Simulation summary

Task: estimate the revTPSS result for α-bismuth triborate (#5).
Answer: bulk modulus B 46 GPa
In experiments on BiB3O6 (C2), the bulk modulus is 38 GPa (high-pressure powder XRD).

Q: What does PBE0 give for hcp Cd (P63/mmc)?
A: The bulk modulus B is 52 GPa.
As measured, Cd (P63/mmc) has a bulk modulus of 46.7 GPa (300 K).

Q: What does SCAN give for B2 RuAl (Pm-3m)?
A: The bulk modulus B is 235 GPa.
As measured, it has a bulk modulus of 208 GPa (polycrystal, experimental column of Table 8).

Q: What does optB88-vdW give for hexagonal cadmium selenide?
A: The bulk modulus B is 47 GPa.
As measured, it has a bulk modulus of 53 GPa (wurtzite).